First-principles data

compound	case	functional	conduction band minimum below the vacuum level [eV]	measured
β-InSe	2D slab, 3 monolayers	HSE06@PBE	4.5	InSe (layered, R3m): electron affinity = 4.45 eV (few layers)